Formula; Symmetry; System; Functional; Remark; Result; experiment
CrSeCl; No. 59; -; r²SCAN+rVV10; the magnetic order is undecided; net magnetization 1.00 Bohr magnetons per atom; -
double perovskite Sr2AlTaO6; Fm-3m; -; r2SCAN meta-GGA; -; "D_calc 6.74 g cm⁻³; energy relative to the most stable decomposition products -55 meV per atom; cohesion energy 6.57 eV per atom"; -
CaGa₂N₂; No. 166; -; r2SCAN meta-GGA; -; E_form -0.76 eV per atom; -
NiZnAl4; I41/amd; (114) surface, no spin; r2SCAN meta-GGA; -; E_surf 1.41 J/m²; -
Mn₅Ga₂Si; No. 63; -; r2SCAN meta-GGA; -; "shear modulus μ 70 GPa; Young modulus 169 GPa"; -
(211)-oriented ZrCu₄Ag surface; No. 216; -; DFT (PBEsol); -; E_surf 1.95 J/m²; -
Ca2Ni2Rh; Immm; -; r2SCAN meta-GGA; -; net magnetization 0.00 Bohr magnetons per atom; -
Pt₅Ag; No. 164; -; r2SCAN meta-GGA; -; B0 232 GPa; -
Ba₂ScO₄; No. 139; -; r2SCAN meta-GGA; -; "smallest eigenvalue of the plasma frequency tensor 1.22 eV; ratio of the second-largest to the largest principal plasma energy 0.69; flat-surface solar absorptance 79 %; luminous transmittance in daylight (20 nm film) 95 %"; -
shandite-type Co₃Sn₂S₂; -; -; r2SCAN meta-GGA; the magnetic order is undecided; "largest site-resolved magnetic moment 0.44 Bohr magnetons; magnetisation μ0M 0.11 T; absolute value of the spin polarization at EF 100 %; ferromagnetic stabilization energy relative to the lowest competing magnetic order 4 meV per magnetic atom"; ordered moment = 0.3 μB (rhombohedral shandite, for Co, earlier transport measurements as cited), saturation moment per atom = 0.13 μB (shandite)
Pd6Si; Cmcm; (111) surface; r2SCAN meta-GGA; -; workfunction 4.88 eV; -
(101̄1)-oriented C14 MoFe₂ surface; -; -; r2SCAN meta-GGA; -; E_surf 2.70 J/m²; -